zinc-blende gallium antimonide (space group F-43m, #216) / GGA-PBE / cell length a: 6.215 Å; vs experimental value: a = 6.096 Å (300 K)
Ti2Pt6Si7Ge (space group Cm), middle pair / r²SCAN / cell length a: 11.12 Å / lattice parameter b: 14.35 Å / c-axis length: 8.302 Å / closest separation of the Ge atom pair: 3.347 Å
rhombohedral InGaAsSb (space group R3m, #160), ε_biaxial = +1.5%, strain plane (0001) in the ordered-cell basis / DFT-LDA / cell length a: 4.332 Å / c-axis length: 20.97 Å
MgZnSn2O6 (space group R3), Al substituting for Zn, 1 in 4 / GGA-PBE / cell length a: 5.350 Å / c-axis length: 14.23 Å / ⟨d_NN⟩ (dopant site, 3-fold coordination): 1.943 Å / ΔV/V (per-atom volumes): -0.508 %
rhombohedral WTi3C4 (space group R-3m, #166) / GGA-PBE / cell length a: 3.064 Å / c-axis length: 30.18 Å / mass density: 7.621 g/cm³ / nearest-neighbor distance averaged over all atoms: 2.164 Å / smallest interatomic separation: 2.157 Å
rhombohedral GeSb2S2Te2 (space group R3m, #160), Sb-site Mg (next to 3 S and 3 Te), 1/8 substitution / rev-vdW-DF2 / cell length a: 4.046 Å / c-axis length: 38.57 Å / ⟨d_NN⟩ (dopant site, 6-fold coordination): 2.819 Å / ΔV/V (per-atom volumes): -2.006 %
monoclinic ZrMoTe4 (space group P2_1/m, #11) / rVV10 / cell length a: 6.623 Å / lattice parameter b: 3.746 Å / c-axis length: 14.09 Å / β angle of the conventional unit cell: 99.09 deg
Nb2CSn MAX phase / GGA-PBEsol / cell length a: 3.231 Å / c-axis length: 13.75 Å; vs experimental value: a = 3.245, c = 13.77 Å (hexagonal H-phase (Cr2AlC type, MAX phase), ceramic, powder X-ray diffraction)